First-principles data

With WC, we obtain for AuCs2I3Rb2 in Cmmm a Γ-point frequency of the computational cell's topmost phonon branch of 91.92 cm⁻¹.
Calculations on Na2SnTeO6 in R-3 with r2SCAN yield a min. optical phonon freq. at Γ (imag. as negative) of 74.31 cm⁻¹.
Calculations on MnPtTe4 in P2/m with HSE06 (remark: not the ground state; doubtful: it includes the strain energy of another functional's geometry) yield a ΔHf of -0.40 eV atom⁻¹.
Calculations on Bi2Mn in Pnnm with PBEsol (remark: not the ground state) yield a mass density of 10.55 g cm⁻³, a mean NN distance of 2.730 angstrom, a unit-cell parameter a of 6.026 angstrom, a unit cell dimension b of 6.916 angstrom, a c of 3.572 angstrom and an average Bi-site bond length (3 nearest neighbors) of 2.734 angstrom.
Calculations on GaLaNPd in P4/nmm with BEEF-vdW yield a ΔHf of -0.92 eV atom⁻¹.
Calculations on Mg3RhCu2 in P4/mmm with HSE06 yield a D(E) averaged from about 0.2 eV below to about 0.2 eV above EF of 0.250 states/eV per atom.
With r2SCAN, we obtain for Li3NbO4 in I4/mmm (ε_biax = +1.5% in the (110) plane) an average volume per atom of 9.1 Å3/atom. Experiment gives unstrained Li3NbO4 (C2/m) a volume of 9.39 Å³/atom (20 K, diffraction).
Calculations on GaOSn2 in R3m with HISS yield a D(E) averaged from about 0.2 eV below to about 0.2 eV above EF of 0.341 states/eV per atom and a mean Fermi velocity ⟨vF⟩ of 9.342 10⁵ m/s.